First-principles data

DFT-r2SCAN run on B6 Ir21 Sn2 (space group Fm-3m) finished: V/N = 13.1 Å³ per atom
LMBJ run on β-BaHfP2O8 (remark: doubtful) finished: reciprocal of the direction-averaged inverse hole effective mass = 2.734 m0
MGGAC run on rhodium aluminum indium oxide (Rh2AlInO8) (space group P-1) finished: DOS within ~0.4 eV of EF = 0.530 states/eV per atom
DD-RSH-CAM run on rock-salt KBr (space group Fm-3m), -1.5% uniaxial strain along [111] finished: theoretical energy band gap = 7.61 eV [experiment: unstrained KBr (Fm-3m): band gap 7.4 eV]
GW (G₀W₀@r²SCAN) run on Au1 O1 S1 Y1 (space group Cmme), (001) biaxial strain, ε = -1% finished: theoretical energy band gap = 0.82 eV
WC run on hafnium cobalt nickel silicide (Hf3Co2Ni2Si5) (space group Pmm2), 12 GPa finished: DOS within ~0.4 eV of EF = 0.581 states/eV per atom
DFT-PBEsol run on Cr2FeGaN (space group P4/mmm), +2.4% biaxial strain in the (001) plane finished: strain energy Es = 19.42 meV atom⁻¹, mean biaxial stress (tension positive) = 11.69 GPa
SevenNet-l3i5 (machine-learned potential) run on Rb2KCrI6 (space group P-3m1) finished: Voigt–Reuss–Hill shear modulus = 2.54 GPa, Hill-averaged Young's modulus = 6.57 GPa, C11 = 11.51 GPa, C12 = 3.90 GPa, C13 = 1.43 GPa, C33 = 11.10 GPa
DFT-PBEsol run on manganese iron hafnium silicide (MnFeHfSi2) (space group I-4m2) finished: compression modulus = 191 GPa
TPSS run on Bi2 Ge2 Se5, two-dimensional (2D) nanosheet finished: conduction band minimum below the vacuum level = 4.88 eV
DFT (LDA) run on bismuth vanadium chloride (BiVCl6) (space group R-3), -1% strain applied along the [0001] axis finished: DOS within ~0.2 eV of EF = 0.729 states/eV per atom, electron spin polarization in an energy window around EF = 100 %, maximum site-projected spin moment = 1.745 μB, strain energy Es = 0.298 meV atom⁻¹, σ_uniaxial (tensile > 0) = -0.458 GPa
HLE16 run on Al6 As1 P4 Sb1 (space group C222) finished: orientationally averaged electronic relative permittivity εr,∞ = 7.351, directionally averaged long-wavelength refractive index = 2.711
PET-OMat-S (machine-learned potential) run on Ga2 In1 N6 Sb3 (space group Amm2) finished: ΔEf = 0.41 eV atom⁻¹
DFT-r2SCAN run on Pd-Pt-Au-Zn compound PdPtAuZn (space group I4/mmm) finished: theoretical energy band gap = 0.00 eV
PET-OMat-S (machine-learned potential) run on U-Fe-Ga compound U2Fe2Ga (space group P4/mbm) (remark: without LO-TO splitting) finished: highest phonon wavenumber at q = 0 (without LO–TO splitting) = 196 cm^-1
r²SCAN+D3(BJ) run on boron monoselenide (space group R-3m), 4 GPa finished: electron effective mass m* = 0.32 m0
SG4 run on tin platinum sulfide (SnPtS4) (space group Imma) finished: theoretical minimum vertical band gap = 1.045 eV
DFT-r2SCAN run on Ge1 O5 Sc2 (space group C2/c) finished: static k value = 11.3
DFT-r2SCAN run on silver gallium sulfide (space group P3m1) finished: V/N = 18.9 Å³ per atom [experiment: AgGaS2 (I-42d): volume 21.15 Å³/atom (diffraction)]
HSEsol run on Hf2NbGa2 (space group P4/mbm), on the lattice of Ta2NbGa2 finished: theoretical energy band gap = 0.00 eV
DFT-HSE06 run on lead nickelate (space group Pm-3m) finished: ΔEf = -0.55 eV atom⁻¹
DFT-PBEsol run on lithium cadmium aluminum telluride (LiCdAlTe3) (space group Cm) finished: lowest zone-center optical phonon frequency (negative if imaginary) = 36.33 cm^-1, orientationally averaged electronic relative permittivity εr,∞ = 7.082, directionally averaged long-wavelength refractive index = 2.661
GAM run on Al10 Cu2 Nb1 Ta1 Ti2 (space group I4/mmm) finished: V/N = 15.3 Å³ per atom
rSCAN run on YSc3In2N6 (space group Amm2), -3.6% biaxial strain in the (001) plane, other dimensions held (remark: doubtful) finished: electron effective mass m* = 0.38 m0
mBEEF run on titanium selenide (TiSe5) (space group Cmcm), ε_biax = +2.4% in the (010) plane, all other strains zero finished: optical reflectivity at a wavelength of 589 nm = 44.30 %, RI at 589 nm = 2.459, Im(ñ) at 589 nm = 2.386, RI at 193 nm = 1.038, Im(ñ) at 193 nm = 1.363
SOGGA run on Ca-Cu-Bi compound CaCuBi (space group Pnma) finished: Voigt–Reuss–Hill shear modulus = 32.54 GPa, Hill-averaged Young's modulus = 82.02 GPa, relative energy E_rel (reference: P63/mmc structure) = -8.88 meV atom⁻¹, Hill-averaged Poisson ratio = 0.260, longitudinal wave speed cL in a polycrystal = 3.638 km s⁻¹, S-wave velocity of the polycrystalline material = 2.071 km s⁻¹
PET-OMAD-S (machine-learned potential) run on mercury zinc sulfide (Hg2Zn5S7) (space group R3m) finished: lowest zone-center optical phonon frequency (negative if imaginary) = 18.82 cm^-1
r²SCAN+SOC run on fluorite-type PtSn2 (space group Fm-3m), -1.5% biaxial strain in the (111) plane finished: V/N = 22.4 Å³ per atom [experiment: unstrained PtSn2 (Fm-3m): volume 22.19 Å³/atom (diffraction)]
r²SCAN+D4 run on C4H12Si (space group Pnma), 8 GPa finished: theoretical minimum vertical band gap = 6.957 eV
DFT-HSE06 run on Hf1 In2 O7 Si1 (space group Cm), -0.8% strain applied along the [001] axis finished: theoretical energy band gap = 4.49 eV
DFT-r2SCAN run on tin lead selenide (SnPb2Se3) (space group P-3m1) finished: mass density = 7.409 g/cm³, average nearest-neighbour interatomic distance = 3.053 angstrom, unit-cell edge length a = 4.332 angstrom, c-axis lattice parameter = 10.62 angstrom, average Se-site bond length (6 nearest neighbors) = 3.064 angstrom
DFT-r2SCAN run on palladium iridium nickel germanide (PdIrNi2Ge2) (space group P-6m2) finished: ΔEf = -0.15 eV atom⁻¹